According to derived from displacements and Berry phases for the dielectric response (r2SCAN+U), cubic zinc nickel iron oxide ZnNiFe₄O₈ (No. 216) has a mean wavenumber of the polar vibrational modes of 325 cm⁻¹.
At the r2SCAN+rVV10 level, a (101̄2)-oriented surface of hexagonal intermetallic SrGaSn (No. 194) shows a specific surface energy of 0.92 J/m².
At the HSE level, tetragonal thorium titanium oxide ThTiO₄ (No. 88) shows a calculated bandgap of 5.51 eV.
At the r2SCAN+DMFT at 600 K with a fixed double counting, paramagnetic, with an assumed rate for phonons level, Heusler Ni₂MnSb (No. 225) shows a DMFT resistivity at 600 K of 117 micro-ohm cm and a thermopower at 600 K from DMFT of 24 μV K⁻¹.
According to r²SCAN, monoclinic lanthanum gallium tantalum oxide La₆Ga₁₁TaO₂₈ (No. 5) has a mean atomic volume of 13.1 A^3/atom.
According to Boltzmann equation in r2SCAN, with Sr's mass set to 300, tetragonal strontium gold oxide SrAu₂O₄ (No. 88) (temperature: 300, mass of: Sr, mass: 300.0) has a share of κ_lat due to interband phonon tunnelling at room temperature (r2SCAN, Boltzmann equation, mass substitution on one element) of 1.75 %, a Γ_4ph/Γ_total of heat-carrying phonons at room temperature (r2SCAN, BTE, mass of one element changed) of 5.9 %, a phonon mean free path at 50% cumulative lattice thermal conductivity at room temperature (BTE, r2SCAN, one element's mass changed) of 80.3 nm, a κph,a (300 K, r2SCAN BTE, modified mass for one atomic species) of 9.48 W m-1 K-1, a b-direction κph at room temperature from the Peierls–Boltzmann equation at the r²SCAN level, with one element assigned a different atomic mass of 9.48 W m-1 K-1 and a c-axis lattice thermal conductivity at room temperature from the Boltzmann transport equation in r2SCAN with the atomic mass of one element altered of 11.57 W m-1 K-1.
At the r2SCAN+U level, orthorhombic barium copper oxide Ba₃Cu₂O₅ (No. 71) shows a compression modulus of 97 GPa.
According to a fit to the RPA's screening (on r2SCAN's bands), monoclinic mercury cadmium telluride HgCd₂Te₃ (No. 9) has an inverse range of the dielectric screening of 1.11 Å⁻¹.
At the a learned potential, at 300 K with vibrations, on a structure that the potential relaxed and DFT didn't level, orthorhombic yttrium orthoaluminate (No. 62) shows a mean atomic volume at room temperature from a machine-learned force field with lattice vibrations of 10.18 A^3/atom. When YAlO3 (P63/mmc) is measured, the volume is 12.34 Å³/atom (diffraction).
According to strained cells' stresses (r2SCAN), orthorhombic hafnium tin oxide HfSnO₄ (No. 65) has a longitudinal modulus used as AMSET input of 355 GPa.
According to r2SCAN+rVV10, Hg2CdTe3 (Imm2) (temperature: 300) has a Γ_4ph/Γ_total of heat-carrying phonons at room temperature (r2SCAN, BTE) of 42.8 %, a MFP below which phonons contribute 50% of κ_lat at room temperature (r²SCAN, BTE) of 20.3 nm and an increase in lattice thermal conductivity on isotopic purification at room temperature (dispersion-corrected r2SCAN) of 0.15 %.
According to r2SCAN, harmonic, corundum-type Mg₄Ta₂O₉ (element: Mg) has a r2SCAN frequency of the lowest optical mode at Γ (negative values denote imaginary frequencies) of 77 cm⁻¹, a largest vibrational wavenumber at the Brillouin-zone centre (r2SCAN, LO shift omitted) of 818 cm⁻¹, a softest cell-doubling zone-boundary phonon in r2SCAN (imaginary frequencies given as negative) of 41 cm⁻¹, a frequency of the leading phonon instability in r²SCAN (negative, 0 if no mode is unstable) of 0 cm⁻¹, a highest r2SCAN phonon frequency of 818 cm⁻¹ and a r²SCAN mean phonon frequency of 391 cm⁻¹. Measurements on Mg4Ta2O9 (P-3c1) find a highest zone-centre phonon of 823 cm⁻¹ (powder, 84 K, Raman scattering).
According to r2SCAN+U+rVV10, monoclinic silver chromium oxide AgCr₃O₈ (No. 12) has a net magnetization of 0.00 μB/atom.
At the r²SCAN level, a (100)-oriented surface of triclinic C10 F14 N1 Na1 (No. 2) (remark: perhaps lowered by a distortion) shows a specific surface energy of 0.04 J/m².
At the r2SCAN+rVV10 level, AgAlGeSe4 (I-4) shows a shear modulus G of 19 GPa and a tensile modulus of 49 GPa.
At the r²SCAN level, a (110)-oriented surface of monoclinic barium tin iodide Ba₅SnI₅ (No. 12) shows a specific surface energy of 0.29 J/m².